Simulation summary

r²SCAN run on yttrium disulfide in C2/m finished: rms displacement along one axis at 298 K (Y) = 0.085 Å, rms displacement along one axis at 298 K (S) = 0.090 Å
r²SCAN+U and HSE06 run on manganese antimonate in P-31m finished: static dielectric constant = 10.7
HSE06 run on Mg3MoN4 in Pmn21, 3d5/2 core orbital of molybdenum finished: binding energy from the valence band top = 227.52 eV
HSE06+SOC run on Ca3Ga2O6 in I4/mmm, holes finished: Seebeck coefficient at 600 K (doping 1e+18 per cm³) = 633 μV/K, Seebeck coefficient at 600 K (doping 1e+19 per cm³) = 435 μV/K, Seebeck coefficient at 600 K (doping 1e+20 per cm³) = 242 μV/K, Seebeck coefficient at 600 K (doping 1e+21 per cm³) = 115 μV/K
r²SCAN run on CuMg2V2O8 in P21/c, T = 300 K finished: frequency below which heat is carried in 100 nm grains (50%) = 87 cm-1, frequency below which heat is carried in 100 nm grains (90%) = 265 cm-1
r²SCAN+U run on KNiGa2(PO4)3·2H2O in C2/c, T = 300 K finished: frequency below which heat is carried in 100 nm grains (50%) = 59 cm-1, frequency below which heat is carried in 100 nm grains (90%) = 250 cm-1
r²SCAN+rVV10 run on YIn2AlS6 in C2/c, at 600 K finished: lattice thermal conductivity (a) = 0.87 W/(m K), lattice thermal conductivity (b) = 0.78 W/(m K), lattice thermal conductivity (c) = 0.96 W/(m K)
HSE06+SOC run on titanium(IV) iodate in P-1, conduction electrons finished: Seebeck coefficient at 300 K (doping 1e+18 per cm³) = -478 μV/K, Seebeck coefficient at 300 K (doping 1e+19 per cm³) = -284 μV/K, Seebeck coefficient at 300 K (doping 1e+20 per cm³) = -120 μV/K, Seebeck coefficient at 300 K (doping 1e+21 per cm³) = -53 μV/K
HSE06+SOC run on GaSi3C3N in Pm, electrons finished: highest power factor over relaxation time (with a coefficient of at least 100 microvolt per K, 300 K) = 5.2 ×10¹⁰ W/(m K² s), highest power factor over relaxation time (with a coefficient of at least 100 microvolt per K, 600 K) = 15 ×10¹⁰ W/(m K² s), highest power factor over relaxation time (with a coefficient of at least 100 microvolt per K, 900 K) = 46 ×10¹⁰ W/(m K² s)
r²SCAN run on CuAl3Se5 in P1, at 600 K finished: lattice thermal conductivity (a) = 2.5 W/(m K), lattice thermal conductivity (b) = 2.8 W/(m K), lattice thermal conductivity (c) = 2.4 W/(m K)
r²SCAN+U run on BaVF4 in Cmcm (remark: has imaginary modes; without LO-TO splitting) finished: highest zone-center phonon frequency = 570 cm-1
r²SCAN+U run on FeV2O6 in C2/m, T = 300 K finished: lattice thermal conductivity (a) = 3.9 W/(m K), lattice thermal conductivity (b) = 6.8 W/(m K), lattice thermal conductivity (c) = 3.6 W/(m K)
r²SCAN and HSE06 run on cesium nickel ferrocyanide in Fm-3m finished: static dielectric constant = 6.8
r²SCAN run on MgZn2(AsO4)2 in P21/c finished: vibrational free energy (50 K) = 73 meV/atom, vibrational free energy (100 K) = 71 meV/atom, vibrational free energy (200 K) = 61 meV/atom, vibrational free energy (298 K) = 45 meV/atom, vibrational free energy (600 K) = -41 meV/atom, vibrational free energy (1000 K) = -209 meV/atom
r²SCAN run on double perovskite Sr2InSbO6 finished: rms displacement along one axis at 0 K (Sr) = 0.041 Å, rms displacement along one axis at 0 K (In) = 0.031 Å, rms displacement along one axis at 0 K (Sb) = 0.028 Å, rms displacement along one axis at 0 K (O) = 0.059 Å
r²SCAN+rVV10 and r²SCAN run on La2Se2S in Cmc21 finished: largest longitudinal e = 0.37 C/m², largest longitudinal d = 11.7 pC/N, largest shear d = 16.2 pC/N, size of hydrostatic d = 1.6 pC/N, largest longitudinal g = 65.9 mV m/N, largest thickness coupling k2 = 1.0 %
r²SCAN run on ScAlO3 perovskite in Pnma finished: highest polar longitudinal frequency = 811 cm-1
r²SCAN+rVV10 and r²SCAN run on 1T-tin disulfide finished: strongest Raman line = 318 cm-1, strongest Raman line percent of area = 99, strongest Raman line efficiency = 6300 ×10⁻⁹ per cm per sr, total Raman efficiency = 6400 ×10⁻⁹ per cm per sr, mean electronic permittivity = 6.72; vs experimental value: electronic permittivity = 5.7 (along c)
PBEsol+SOC run on ThRh2 in P63/mmc finished: highest phonon energy = 20 meV
r²SCAN+rVV10 run on C4H12N2NiO6S2 in P21/c finished: isochoric specific heat at 298 K = 0.889 J/(g K)
PBEsol+SOC run on Sc2HfAl9 in P4/mmm finished: plasma energy = 5.4 eV, root mean square Fermi speed = 0.73 ×10⁶ m/s, coupling weighted logarithmic mean phonon energy = 25 meV, coupling weighted root mean square phonon energy = 29 meV, lambda times mean square phonon energy = 220 meV², phonon energy below which half of lambda lies = 30 meV
r²SCAN run on AgCuAl2O4 in P-6m2 finished: electron Frohlich coupling = 1.17, electron polaron binding = 84 meV, electron polaron mass = 1.1 m_e, hole Frohlich coupling = 3.15, mean longitudinal polar phonon = 72 meV
r²SCAN+rVV10 run on CaLaAsTe in R3m, at 300 K finished: lattice thermal conductivity = 5.6 W/(m K), isotopically pure lattice thermal conductivity = 5.7 W/(m K), lattice thermal conductivity in 100 nm grains = 3.7 W/(m K), lattice thermal diffusivity = 4.3 mm²/s, isochoric heat capacity = 1.30 MJ/(m³ K), heat capacity weighted anharmonic linewidth percent of frequency = 0.82
r²SCAN run on CaZnO2 in Pnma finished: formation energy = -2.39 eV/atom